According to GGA-PBE, Heusler Ni2NbGa in Fm-3m has a lattice parameter a of 5.991 angstrom. In the lab, Ni2NbGa (Fm-3m) shows a = 5.956 Å (experimental value quoted from Waki et al.).

At the revPBE+D3 level, La2Ti2O7 (lanthanum titanium oxide) in P2_1 shows a lattice parameter a of 7.772 angstrom, a b of 5.557 angstrom, a lattice parameter c of 13.069 angstrom and a lattice parameter β of 98.59 °. When La2Ti2O7 (P21) is measured, a = 7.81, b = 5.55, c = 13.02 Å (X-ray diffraction, on the paper's own axes).